DFT results

ZrPtSe4 in P2/m, at 6 GPa
functional: PET-OMAD-S+D3(BJ) (machine-learned potential)
average volume per atom: 19 Å3/atom

ordered Ta₀.₈Nb₀.₂C in R-3m
functional: DFT (LDA)
electronic density of states near the Fermi level (within about 0.2 eV): 0.341 states/eV per atom

ReRu9 in P-6m2, -0.5% biaxial strain in the (0001) plane
functional: MACE-MPA-0 (machine-learned potential)
energy difference ΔE with respect to the unstrained lattice: 1.659 meV atom⁻¹
mean in-plane normal stress in the tension-positive convention: -3.842 GPa

ZrS₂ in P-3m1
functional: vdW-DF-cx
bulk modulus K: 41 GPa
measured: bulk modulus = 32.7 GPa (powder, synchrotron XRD without pressure medium)

La₄O₄SSe in P2/m, (001) plane strained biaxially by +1.2%
functional: DFT-PBEsol
remark: doubtful
me*: 0.90 m₀

cristobalite-type BAsO₄ in I-4, +3% biaxial (001) strain at constant perpendicular cell length
functional: DFT-PBEsol
average nearest-neighbor distance: 1.520 angstrom
shortest center-to-vertex distance in the B coordination polyhedron: 1.479 angstrom
distance from boron to the furthest atom in its first coordination sphere: 1.479 angstrom

BiSrNO₂ in I4/mcm
functional: AM05
remark: doubtful
electronic density of states near the Fermi level (within about 0.2 eV): 0.393 states/eV per atom

Cd₂Mg₂Se₃Te in P3m1
functional: DFT (LDA)
bulk modulus K: 50 GPa

HfMoS5 in I4mm, at 2 GPa
functional: DFT-PBE
volumetric strain: -3.906 %

VTiW₂O₈ in Immm, (001) plane strained biaxially by +1.2%
functional: DFT-HSE06
remark: not the ground state
magnetic moment: 0.2 μ_B/atom

Mg2MoN2I in P-6m2
functional: PET-MAD-S 1.6 (machine-learned potential)
remark: doubtful: it relaxed to a cell whose proportions differ from the given one's by over 8%
lowest q = 0 optical phonon frequency ν_opt (minus sign if imaginary): -43.55 cm^-1

Nb3VC2N2 in Cm, -1% uniaxial strain along [001]
functional: DFT-PBEsol
average volume per atom: 10 Å3/atom

inverse perovskite PbBa₃O in Pm-3m, (001) plane strained biaxially by -1.6%
functional: DFT-PBEsol
average volume per atom: 31 Å3/atom
measured: unstrained PbBa3O (Pm-3m): volume = 32.54 Å³/atom (diffraction)

Hf2SiGe3N8 in Cm
functional: HSE06@PBE
theoretical Eg (direct): 2.356 eV

ordered Mg₀.₅Zn₀.₅O in P4/mmm
functional: DFT-PBE
remark: without LO-TO splitting
highest Γ-point phonon frequency: 482 cm^-1

beta-GaS, starting from the P63/mmc structure
functional: PBE+D3(BJ)
theoretical Eg (direct): 1.648 eV
measured: smallest direct gap = 2.83 eV (single crystal, 298 K, E0 reflection peak at zone centre, possibly excitonic, same for both polarizations)

PbHgSe₂ in P3m1
functional: LAK
theoretical electronic band gap: 0.8 eV

Bi₂AgS₃Br in P2₁/m, -2.4% [100] uniaxial strain
functional: DFT-PBEsol
me*: 0.34 m₀

MoTi₄N₅ in C2/m, (001) plane strained biaxially by -1%
functional: DFT-PBEsol
electronic density of states near the Fermi level (within about 0.2 eV): 0.370 states/eV per atom
energy difference ΔE with respect to the unstrained lattice: 3.634 meV atom⁻¹
mean in-plane normal stress in the tension-positive convention: -6.302 GPa

WTi in P2₁/m, (001) plane strained biaxially by +1.5%
functional: DFT-r2SCAN
lowest q = 0 optical phonon frequency ν_opt (minus sign if imaginary): 133.4 cm^-1

bcc Fe
functional: DFT-PBE
electronic density of states near the Fermi level (within about 0.2 eV): 0.963 states/eV per atom
mean Fermi speed: 3.947 10⁵ m/s
spin polarization around the Fermi energy: 47.38 %
maximum site-projected spin moment: 2.232 μ_B
G_VRH: 81.28 GPa
Hill-averaged Young's modulus: 212.8 GPa
measured: ordered moment = 2.2 μB (for Fe, neutron scattering), shear modulus = 81 GPa (industrial pure iron), Young's modulus = 210 GPa (α, 293 K)

LiPtMg₂ in P6₃/mmc
functional: DFT (LDA)
electronic density of states near the Fermi level (within about 0.2 eV): 0.394 states/eV per atom

BiPt₄Li₂AsO₈ in P4mm
functional: SevenNet-0 (machine-learned potential)
average volume per atom: 13 Å3/atom

CrHfN₂ in P4/mmm
functional: MACE-MPA-0 (machine-learned potential)
lowest q = 0 optical phonon frequency ν_opt (minus sign if imaginary): 116.4 cm^-1